Simulation summary

Task: estimate the r2SCAN result for Ge3C (space group P-6m2).
Answer: volume per atom 17.4 Å³/atom

Q: What does r2SCAN+D3(BJ) give for Pt3ZrS5Te3 (space group P3m1)?
A: The volume per atom is 21.9 Å³/atom.

Q: What does TM give for TaCrSiC3 (space group P3m1)?
A: The volume per atom is 11.6 Å³/atom.

Q: What does r2SCAN give for YTiNi4Ga2 (space group P-6m2)?
A: The volume per atom is 14.6 Å³/atom.

Q: What does r2SCAN+D3(BJ) give for ethenetetracarbonitrile (space group P21/c) (at 2 GPa)?
A: The volume per atom is 13.3 Å³/atom.

Task: estimate the OFR2 result for CaHgC4N4S4 (space group I-4).
Answer: volume per atom 18.6 Å³/atom

Task: estimate the SOGGA result for Ta4CuNi2 (space group Cmmm).
Answer: volume per atom 14.4 Å³/atom

Q: What does PBEsol give for FeMn3B2 (space group Fmm2) ((001) in-plane biaxial strain of -1%)?
A: The volume per atom is 8.4 Å³/atom.

Q: What does r2SCAN give for ReNbB2 (space group Amm2)?
A: The volume per atom is 10.6 Å³/atom.

Q: What does vdW-DF3-opt2 give for PdPt (space group R-3m)?
A: The volume per atom is 15.1 Å³/atom.

Q: What does PBEsol give for AgAl5 (space group P-1)?
A: The volume per atom is 16.3 Å³/atom.

Task: estimate the r2SCAN+D4 result for AuCuGa2O4 (space group P-6m2).
Answer: volume per atom 11.4 Å³/atom

Q: What does r2SCAN give for NbWTiC3 (space group Amm2)?
A: The volume per atom is 10.9 Å³/atom.

Q: What does HSE06 give for LiZn2AlSe4 (space group I-42m)?
A: The volume per atom is 23.1 Å³/atom.

Q: What does r2SCAN give for NaSr2AcTe2Se2 (space group P2/m)?
A: The volume per atom is 33.9 Å³/atom.

Task: estimate the PBEsol result for In2Ga3P2Sb3 (space group R3m).
Answer: volume per atom 27.3 Å³/atom

Task: estimate the LAK result for CsInBr2 (space group R-3m) (+0.75% biaxial strain in the (0001) plane).
Answer: volume per atom 43.9 Å³/atom

Task: estimate the PET-MAD-S 1.6 (machine-learned potential) result for Pb2SeTe (space group P3m1) (at 0.5 GPa).
Answer: volume per atom 39.3 Å³/atom

Task: estimate the r2SCAN result for post-perovskite magnesium metagermanate (space group Cmcm) ((100) in-plane biaxial strain of -0.5%).
Answer: volume per atom 9.0 Å³/atom
Experimentally, unstrained MgGeO3 (C2/c) has a volume of 10.88 Å³/atom (293 K, diffraction).

Q: What does AM05 give for Sr2PbSe3 (space group P-3m1)?
A: The volume per atom is 29.8 Å³/atom.

Task: estimate the PET-OMAD-S (machine-learned potential) result for ordered Sn0.5Ge0.5 (space group P63mc) (ε_[0001] = -1%, uniaxial).
Answer: volume per atom 28.4 Å³/atom

Task: estimate the OFR2 result for Ta2CN (space group P-3m1).
Answer: volume per atom 11.2 Å³/atom

Task: estimate the PBEsol result for PbTl2Se2O8 (space group R-3m).
Answer: volume per atom 16.2 Å³/atom

Q: What does PBEsol give for Nb2CoIr3 (space group R-3m)?
A: The volume per atom is 14.8 Å³/atom.